r2SCAN meta-GGA gives diamond-cubic germanium [Fd-3m] a polycrystalline shear modulus in the Voigt-Reuss-Hill approximation of 55.18 GPa, a VRH-averaged elastic modulus E of 132.3 GPa, a second-order elastic constant C11 of 127.9 GPa, a second-order elastic constant C12 of 45.93 GPa and a second-order elastic constant C44 of 67.35 GPa. In experiments on it, the shear modulus is 52 GPa (300 K), the Young's modulus is 136 GPa (diamond, isotropic polycrystal average), the C11 is 128.9 GPa (single crystal, 300 K), the C12 is 48.2 GPa (diamond, 298 K) and the C44 is 67.7 GPa (diamond structure, 298 K). PET-MAD-S 1.6 (machine-learned potential) predicts that SnSi4C5 [I-4] has a formation enthalpy of -0.08 eV per atom.